First-principles data

We ran r2SCAN+SOC on CaBi2PtO6 [No. 146] and found that its energy separation of the spin-split valence bands is 210 meV, its CB spin splitting is 110 meV and its conduction-band spin-splitting coefficient α is 0.67 eV Å. When C4H4CuIN2S [No. 2] is calculated with r2SCAN+rVV10, the ΔE_f is -0.05 eV atom⁻¹. When BaPtZn2Ga [No. 44] is calculated with DFT-r2SCAN, the per-atom electron population of the occupied Ga(4s) states is 1.6, the band center ε_4s − E_F of occupied Ga states is -6.10 eV, the per-atom electron population of the occupied Ga(4p) states is 2.8 and the band center ε_4p − E_F of occupied Ga states is -2.76 eV. When Ti5Fe4Al [P4/mmm] is calculated with DFT-r2SCAN, the maximum ρλ over the transport axes is 30.6 ×10⁻¹⁶ Ω m² and the spin polarization of the current is 72 %. We ran DFT-r2SCAN on NaCmF4 [P3] and found that its convex hull distance ΔE_hull is 0.0 meV atom⁻¹, its E_coh per atom is 5.25 eV atom⁻¹, its mass density is 7.30 g/cm3, its total magnetization is 2.33 μB per formula unit and its formation energy with SOC is -3.838 eV atom⁻¹. We ran DFT-r2SCAN on KRhHF6 [P1] and found that its average K Bader charge is 0.93 e, its average Rh Bader charge is 2.00 e, its average H Bader charge is 0.74 e and its average F Bader charge is -0.61 e. When TlBeF3 [No. 62] is calculated with DFT-r2SCAN, the mean atomic volume is 15.5 A^3/atom. When Ni2B [No. 12] is calculated with DFT-r2SCAN, the average Ni Bader charge is 0.10 e and the average B Bader charge is -0.21 e. When YbMnO3 [P63cm] is calculated with DFT-HSE06, the theoretical energy band gap is 2.61 eV. Experimentally, it has an optical gap of 1.35 eV (powder, absorption edge). We ran DFT-r2SCAN on Ca2Cu5Zn5 [No. 47] and found that its average Ca Bader charge is 1.38 e, its average Cu Bader charge is -0.39 e and its average Zn Bader charge is -0.16 e. We ran r2SCAN+rVV10 on Fr2PaBr6 [Fm-3m] and found that its principal component of the electric field gradient at the francium site is 0.00 ×10²¹ V/m², its principal component of the electric field gradient at the protactinium site is 0.00 ×10²¹ V/m², its principal component of the electric field gradient at the bromine site is 3.67 ×10²¹ V/m², its EFG asymmetry (Br) is 0.00, its magnitude of e²qQ/h at the Br site is 27.4 MHz and its highest NQR transition frequency for Br is 13.7 MHz. We ran DFT-r2SCAN on Rh4AgIn5 [No. 123] and found that its average atomic basin volume of rhodium from Bader analysis is 18.1 Å^3, its average atomic basin volume of silver from Bader analysis is 19.8 Å^3 and its average atomic basin volume of indium from Bader analysis is 15.8 Å^3.